Calculated properties

With r2SCAN, we obtain for the (110) face of AlNiPt₂Co₂ in No. 99 (film thickness 3.8 Å) a work function Φ of 4.9 eV.
With r2SCAN, we obtain for the (112̄0) face of Zn₂AgSc₄Mg in No. 166 (film thickness 11.9 Å) a work function Φ of 3.9 eV.
With r2SCAN, we obtain for Cl_Se (site 2 of 4) in a sheet of ordered Hf₀.₅Zr₀.₂₅Ti₀.₂₅Se₂ (sublattice concentration 1/16) a work function Φ of 5.1 eV.
With PBEsol, we obtain for the (010) surface of BaCoO3 in Cmcm (9.6 Å film) (remark: doubtful) a work function Φ of 3.3 eV.
Calculations on the (100) face of AlAg₂Au₅ in No. 55 (film thickness 5.6 Å) with HSE06 (remark: doubtful) yield a work function Φ of 4.5 eV.
With r2SCAN+SOC, we obtain for the (001) surface of Hf2Zr2Nb3N7 in C2/m (14.0 Å film) a work function Φ of 2.6 eV.
As measured, InSe (R3m) has a work function of 4.5 eV ((001) face, XPS secondary-electron cutoff). With PBEsol, we obtain for the (001) face of rock salt InSe (film thickness 14.5 Å) a work function Φ of 4.2 eV.
Calculations on the (010) surface of CaYCu2Ga4 in Amm2 (10.6 Å film) with HSE06 yield a work function Φ of 3.9 eV.
Calculations on the (010) face of OsMgO₄ in No. 65 (film thickness 13.0 Å) with r2SCAN yield a work function Φ of 6.0 eV.
With vdW-DF-C09, we obtain for the (110) face of GaZn₃Cu in No. 63 (film thickness 8.1 Å) a work function Φ of 4.1 eV.
Calculations on the (111) face of AlY₃ in No. 221 (film thickness 5.4 Å) with LDA yield a work function Φ of 3.6 eV.
With r2SCAN, we obtain for the (110) face of NbZr₃HfN₅ in No. 107 (film thickness 4.5 Å) a work function Φ of 2.6 eV.